{"compound": "Mo1 Ti4", "space_group": "R-3m", "method": "DFT (r2SCAN)", "resistivity at 300 K [μΩ cm]": 49.7, "expt.": "Ti0.8Mo0.2 (alloy, Im-3m): resistivity 118 μΩ cm (298 K)"}
{"compound": "Au2HPS4", "space_group": "P1", "method": "SevenNet-l3i5 (machine-learned potential)", "formation energy [eV/atom]": -0.14}
{"compound": "InCu2Sn4", "space_group": "R-3m", "system": "on the lattice of AgCu2Sn4", "method": "DFT (PBEsol)", "density of states within about 0.2 eV of the Fermi level [states/eV per atom]": 0.350}
{"compound": "Ga6 S1 Se5", "space_group": "Cm", "method": "rVV10", "remark": "doubtful: it relaxed to a cell whose proportions differ from the given one's by over 8%", "formation energy [eV/atom]": -0.59}
{"compound": "CdZnSe2", "space_group": "R3m", "system": "-2% biaxial strain in the (0001) plane", "method": "vdW-DF2", "volume [Å³/atom]": 27.5}
{"compound": "Au1 Pd2 Sc2 Zn1", "space_group": "Amm2", "method": "hybrid DFT (HSE06)", "volume [Å³/atom]": 17.2}
{"compound": "Hf1 Mn1 Pd1 Rh1", "space_group": "F-43m", "method": "SCAN", "magnetic moment [μB/atom]": 1.17}
{"compound": "Ag2 Ba1 S4 Sn1", "space_group": "I222", "system": "uniaxial strain ε = -1.2% along [010]", "method": "GW (G0W0@HSE06)", "calculated smallest direct gap [eV]": 2.502}
{"compound": "TiPtAl", "space_group": "P63/mmc", "system": "+1.2% uniaxial strain along [11-20]", "method": "PET-MAD-S 1.6 (machine-learned potential)", "energy relative to the unstrained cell [meV/atom]": 1.300, "uniaxial stress, positive in tension [GPa]": 2.207}
{"compound": "Bi1 In1", "space_group": "P4/nmm", "method": "r2SCAN+rVV10", "volume [Å³/atom]": 30.6, "expt.": "volume 29.88 Å³/atom (diffraction)"}
{"compound": "Cu2 Hf1 S4 Zn1", "space_group": "I-42m", "method": "SevenNet-0 (machine-learned potential)", "lowest optical phonon at the zone centre (negative if imaginary) [cm⁻¹]": 56.25}
{"compound": "O1 S1 Sb2 Se1", "space_group": "P1", "method": "DFT (r2SCAN)", "electron effective mass [m_e]": 0.28}